| Crystal | Symmetry | System | Theory | Result | expt. |
|---|---|---|---|---|---|
| hexagonal CoAl | P6̄m2 | (112̄0) surface plane, 6.8 Å film | PBE | near-Fermi-level density of states (DOS, window half-width ≈ 0.2 eV) 0.946 states/eV per atom; spin polarisation of the electronic states near the Fermi level -29.95 %; largest local magnetic moment (spin contribution) 1.162 μB | - |
| trigonal Ge₂Sc₂Te₅ | P3̄m1 | - | HSE06 | calculated widest band gap in the vicinity of the Fermi level 1.029 eV; calculated energy separation between the highest filled and lowest empty states 1.029 eV | - |
| hexagonal AgCo | P6̄m2 | (112̄0) surface plane, 5.4 Å film | RPBE | WF 3.84 eV | - |
| baddeleyite-type titanium dioxide | P2₁/c | (001) surface plane, 12.3 Å film | PBE | ionization potential 7.58 eV | TiO2 (P42/mnm): ionisation energy = 7.36 eV (single crystal, (001) face, photoelectron spectroscopy) |